DFT results

Compound  Space group  Case  lab value  Method  Remark  Result
vacancy-ordered double perovskite rubidium hexachlorostannate  -  -  highest zone-centre phonon = 318 cm⁻¹ (at room temperature, by Raman spectroscopy, on small crystals)  r²SCAN+D3(BJ)  without LO-TO splitting  top zone-centre optical mode 314 cm-1
Cu2HgSnS4  I-42m  +2% uniaxial strain along [110]  unstrained Cu2HgSnS4 (I-42m): optical gap = 0.9 eV (at an unstated temperature)  HSE06 hybrid DFT  -  calculated lowest direct bandgap 0.667 eV
hexagonal ZrRhPt  P6<sub>3</sub>/mmc  -  -  DFT (PBEsol)  -  E<sub>f</sub> -0.9 eV atom⁻¹
La2ZnHgHf2As6  Pm  -  -  r²SCAN+D3(BJ)-ATM  -  density of states within about 0.4 eV of the Fermi energy 0.126 states/eV per atom
γ-triphosphorus pentanitride  -  under an applied pressure of 8 GPa  -  PET-OMat-S (machine-learned potential)  -  direction-averaged lattice contribution to the thermal conductivity at 300 K 88.29 W/mK; κ<sub>l</sub>,avg (300 K, no isotope scattering) 88.49 W/mK
orthorhombic Ti<sub>2</sub>W<sub>2</sub>CN<sub>3</sub>  Pmm2  -  -  rVV10  doubtful: the average over energy may be far from the value at the Fermi level itself, and can even change the other way  density of states within about 0.2 eV of the Fermi energy 0.314 states/eV per atom
tetragonal Na<sub>2</sub>SrSnS<sub>4</sub>  I-42m  -  Na2SrSnS4 (R3c): volume = 24.32 Å³/atom (296 K, diffraction)  DFT (PBEsol)  -  volume 22 Å3/atom
YInAl2N4  I-4  +3% biaxial strain in the (001) plane  -  DFT-LDA  -  E<sub>strained</sub> − E<sub>unstrained</sub> 5.944 meV atom⁻¹; avg. in-plane stress (+ = tension) 2.214 GPa
hexagonal SiTe (silicon monotelluride)  P6<sub>3</sub>/mmc  -  -  r²SCAN+rVV10  -  density of states within about 0.2 eV of the Fermi energy 0.326 states/eV per atom; mean Fermi velocity ⟨v<sub>F</sub>⟩ 7.318 10⁵ m/s; total energy with respect to the Cmc21 structure 382.3 meV atom⁻¹
monoclinic Cd<sub>4</sub>Hg<sub>2</sub>S<sub>3</sub>TeSe<sub>2</sub>  Cm  -  -  DFT (PBEsol)  -  Hill shear modulus 14.93 GPa; modulus of elasticity (Hill average) 40.92 GPa; ω<sub>max</sub>(Γ) of the simulation cell 279.6 cm-1; energy of mixing ΔE<sub>mix</sub> (reference states: Cd<sub>4</sub>Hg<sub>2</sub>S<sub>3</sub>Te<sub>3</sub> and Cd<sub>4</sub>Hg<sub>2</sub>S<sub>3</sub>Se<sub>3</sub>, both in space group Cm) 8.056 meV atom⁻¹; isotropic Poisson ratio (VRH) 0.370; longitudinal wave velocity of the polycrystalline aggregate 3.419 km s⁻¹
TiWTaC3  P3m1  -  -  DFT (PBEsol)  -  E<sub>f</sub> -0.5 eV atom⁻¹
orthorhombic SrPtO<sub>3</sub>  Imma  -  -  HISS  -  calculated lowest direct bandgap 2.176 eV; hole conductivity effective mass (directional harmonic mean) 1.425 mₑ
Cu2SnS3  Cc  -1% uniaxial strain along [001]  -  DFT (PBEsol)  -  calculated band-gap energy 0.0 eV
tetragonal Au<sub>2</sub>ZnGeTe<sub>4</sub>  I-4  -  -  r2SCAN meta-GGA  -  theoretical density 7.235 g/cm³; mean nearest-neighbour distance 2.670 Å; a-axis length 6.247 Å; c 12.26 Å; mean bond length between the Au site and its 4 nearest neighbours 2.727 Å
monoclinic AgSbS  C2/m  under an applied pressure of 4.5 GPa  -  SCAN+rVV10  -  volume 21 Å3/atom
rock-salt ZnO  Fm-3m  -1% uniaxial strain along [111]  -  vdW-DF-cx  -  E<sub>strained</sub> − E<sub>unstrained</sub> 0.819 meV atom⁻¹; applied uniaxial stress (σ > 0 for tension) -2.401 GPa
monoclinic Y<sub>2</sub>Ge<sub>2</sub>O<sub>7</sub> (yttrium pyrogermanate)  C2/m  (001) biaxial strain, ε = +2%  unstrained Y2Ge2O7 (P41212): volume = 13.02 Å³/atom (diffraction)  r2SCAN meta-GGA  -  volume 14 Å3/atom
NiSiP2  P-4m2  -  -  DFT-LDA  -  E<sub>f</sub> -0.3 eV atom⁻¹
ScAlN2  R-3m  -  -  r2SCAN meta-GGA  -  lowest q = 0 optical phonon frequency ν<sub>opt</sub> (minus sign if imaginary) 223.0 cm-1; direction-averaged lattice contribution to the thermal conductivity at 300 K 26.66 W/mK; phonon thermal conductivity perpendicular to the c-axis at 300 K 26.04 W/mK; κ<sub>L</sub>,c(300 K) 27.89 W/mK; κ<sub>l</sub>,avg (300 K, no isotope scattering) 26.66 W/mK
monoclinic Pd<sub>3</sub>Sn<sub>4</sub>  C2/m  -  -  DFT (PBEsol)  -  bulk modulus K 109 GPa
tetragonal Ag<sub>2</sub>HgSnS<sub>4</sub>  I-42m  -  -  r2SCAN meta-GGA  doubtful: two programs disagree under PBEsol  direction-averaged lattice contribution to the thermal conductivity at 300 K 0.558 W/mK; phonon thermal conductivity perpendicular to the c-axis at 300 K 0.594 W/mK; κ<sub>L</sub>,c(300 K) 0.484 W/mK; κ<sub>l</sub>,avg (300 K, no isotope scattering) 0.559 W/mK
tetragonal Li<sub>2</sub>Be<sub>2</sub>PBi  P4mm  -  -  HSE06 hybrid DFT  -  calculated band-gap energy 0.9 eV
monoclinic InOF (indium oxyfluoride)  P2<sub>1</sub>/c  in the ScOF lattice  -  r2SCAN meta-GGA  -  ε<sub>s</sub> 9
trigonal GaAl<sub>3</sub>B<sub>2</sub>Sb<sub>6</sub>  P3m1  -  -  PET-OMAD-S (machine-learned potential)  -  volume 25 Å3/atom